Simulation summary

According to SevenNet-l3i5+D3(BJ) (machine-learned potential), Ge5HfN8 (space group I-4) has a softest optical mode frequency at q = 0 (negative if unstable) of 41.40 1/cm.
According to PET-OMAD-S (machine-learned potential), ordered W0.25Mo0.75 (space group Cmmm) (-4.5% uniaxial strain along [010]) has a softest optical mode frequency at q = 0 (negative if unstable) of 92.25 1/cm.
In experiments on Au (Fm-3m), the volume is 16.96 Å³/atom (diffraction). At the r²SCAN level, Au (space group Fm-3m) shows a volume of 17.6 Å³ per atom.
In experiments on Sn2SbS2I3 (orthorhombic, Cmcm), the band gap is 1.65 eV. According to rev-vdW-DF2, Sn2SbS2I3 (space group Cmc2_1) has a theoretical Eg (direct) of 0.671 eV.
At the r2SCAN+rVV10 level, PbGeO2Te (space group I4mm) (on the lattice of PbSnO2Te) shows a near-Fermi-level density of states (DOS, window half-width ≈ 0.2 eV) of 0.527 states/eV per atom.
At the GGA-PBEsol level, intermetallic Cu6AlPb (space group Pmm2) shows a volume of 13.5 Å³ per atom.
When ZrSiO4 (body-centred tetragonal, I41/amd) is measured, the band gap is 6.5 eV (approximate). According to vdW-DF2, ZrSiO4 (space group I4_1md) has a theoretical energy band gap of 2.93 eV.
According to GGA-PBEsol, cubic HfV2O7 (space group Pa-3) (+1.6% biaxial strain in the (111) plane) has a theoretical energy band gap of 2.55 eV.
At the GGA-PBE level, intermetallic ZrNiAl (space group P-62m) (+2% biaxial strain in the (11-20) plane) shows a volume of 16.4 Å³ per atom.
At the LDA level, intermetallic NaAg2 (space group Fd-3m) shows a near-Fermi-level density of states (DOS, window half-width ≈ 0.2 eV) of 0.290 states/eV per atom.
According to PBE+SOC, intermetallic RbAu (space group Pm-3m) (on the lattice of CsAu) has a directional harmonic mean hole mass ⟨1/mh*⟩⁻¹ of 0.281 m_0.
In the lab, PbTiO3 (tetragonal, P4mm) at ambient pressure shows a highest zone-centre phonon of 794 cm⁻¹ (single crystal, A1(LO3) mode, Raman). According to BLYP, the lead titanium oxide PbTiO3 (space group Pm-3m) (at 8 GPa) (remark: without LO-TO splitting) has a top zone-centre optical mode of 498 1/cm.
At the LDA level, the tantalum telluride TaTe2 (space group P6_3/mmc) (remark: doubtful: it includes the strain energy of another functional's geometry) shows a ΔHf of -0.35 eV per atom.
According to PET-MAD-S 1.6 (machine-learned potential), AuYS2 (space group P3m1) has a volume of 24.3 Å³ per atom.
According to PBE+D3, the copper tin antimonide Cu6SnSb (space group Pmm2) (+3% uniaxial strain along [001], other dimensions held) (remark: doubtful) has an E_strained − E_unstrained of 5.057 meV/atom.
Measurements on NiS (R3m) find a density of 5.5 g/cm³ (millerite, given as specific gravity) and a = 9.61, c = 3.148 Å (millerite). According to GGA-PBEsol, millerite (NiS) (space group R3m) has a mass density of 5.703 g/cc, an average nearest-neighbor distance of 2.211 angstrom, a unit-cell edge length a of 9.415 angstrom, a lattice constant c of 3.098 angstrom and an average S-site bond length (5 nearest neighbors) of 2.265 angstrom.
At the GGA-PBEsol level, the titanium tantalum silicide TiTaSi2 (space group Pm) (at 5 GPa) shows a near-Fermi-level density of states (DOS, window half-width ≈ 0.4 eV) of 0.529 states/eV per atom.
According to HSE06@PBE, ordered Li3P0.5As0.5 (space group P-6m2) has a theoretical Eg (direct) of 2.707 eV.
According to r²SCAN, ordered Sn0.5Ge0.1Si0.4 (space group Imm2) (remark: doubtful: it includes the strain energy of another functional's geometry) has a ΔHf of 0.12 eV per atom.
Experiment gives SiO2 (P41212) a volume of 14.27 Å³/atom (296 K, diffraction). At the SevenNet-l3i5+D3(BJ) (machine-learned potential) level, alpha-cristobalite SiO2 (space group P41212) shows a volume of 13.9 Å³ per atom.
At the GGA-PBEsol level, the lutetium niobium oxide LuNbO4 (space group P2_1) shows a mass density of 7.992 g/cc, an average nearest-neighbor distance of 2.012 angstrom, a unit-cell edge length a of 5.113 angstrom, a b-axis length of 5.145 angstrom, a lattice constant c of 5.306 angstrom and a lattice angle β of the conventional cell of 98.95 deg.
According to WC, NaNiF3 (space group Cmcm) has a theoretical energy band gap of 1.40 eV.
At the SevenNet-l3i5 (machine-learned potential) level, intermetallic Fe5Co2Pt2Ni (space group P4/mmm) (-1% uniaxial strain along [110]) (remark: doubtful: it relaxed to a cell whose proportions differ from the given one's by over 8%) shows a volume of 12.3 Å³ per atom.
At the LDA level, MgGeTe3 (space group Pm) (+1.2% biaxial strain in the (001) plane) shows a theoretical energy band gap of 0.21 eV.